First-principles data

| Crystal | Symmetry | Functional | Volume [Å³/atom] | experiment |
|---|---|---|---|---|
| Al₂BaSe₄ | Cccm, orthorhombic | r²SCAN+rVV10 | 28.6 | - |
| MnNb2O6 | Pbcn | DFT (r2SCAN) | 11.7 | volume 11.73 Å³/atom (diffraction) |
| Sc3Sb2 | P4/nmm | r²SCAN+rVV10 | 23.9 | - |
| Zr₄N₅ | C2/m, monoclinic | OFR2 | 13.1 | - |
| Bi₂Ca₂Se₅ | P3̄m1, trigonal | HSE06+D3 | 26.3 | - |
| V₂Te₂O₉ | Fdd2, orthorhombic | DFT (r2SCAN) | 13.3 | volume 13.21 Å³/atom (diffraction) |
| Mo₂ScO₆ | P4₂/mnm, tetragonal | DFT (r2SCAN) | 11.5 | - |
| ordered ZnTe₀.₅Se₀.₅ | R3m, rhombohedral | DFT (r2SCAN) | 25.6 | - |
| MnSr₇Ba₂₄O₃₂ | R3m, rhombohedral | DFT (r2SCAN) | 20.4 | - |
| Cu₃Ni | Pm3̄m, cubic | BEEF-vdW | 12.0 | - |
| TiNb5C4 | C2/m | DFT (r2SCAN) | 12.9 | - |
| Mo₈La₁₅SbO₄₈ | Cm, monoclinic | HSEsol | 15.6 | - |
| Cr₇Ca₈SbF₄₀ | P1̄, triclinic | r²SCAN+U | 14.5 | - |
| Cd₄CaTe₅ | P3m1, trigonal | r²SCAN+rVV10 | 36.3 | - |
| LaSbSe | Pnma, orthorhombic | DFT (r2SCAN) | 28.4 | - |
| Zn₂CaSi₂ | I4/mmm, tetragonal | r²SCAN+rVV10 | 17.7 | - |
| Be₈VSi₇As₁₂P₄ | P1, triclinic | r²SCANh | 18.4 | - |
| ordered MoTe₁.₅Se₀.₅ | P2₁/m, monoclinic | r²SCAN+rVV10 | 24.5 | - |
| Sn₃Zn₂O₈ | C2/m, monoclinic | DFT (r2SCAN) | 12.3 | - |
| PbCe₂C₂ | C2/c, monoclinic | DFT (r2SCAN) | 21.9 | - |
| AgKS | Pnma, orthorhombic | DFT (r2SCAN) | 31.7 | - |
| Sc₇AsS₅ | Cmcm, orthorhombic | r²SCAN+rVV10 | 18.3 | - |
| thallium indium disulfide-III | P6₃/mmc, hexagonal | HSE06+D3 | 22.9 | volume 23.63 Å³/atom (diffraction) |
| Pd₁₀Ca₂H | Cmm2, orthorhombic | DFT (r2SCAN) | 16.9 | - |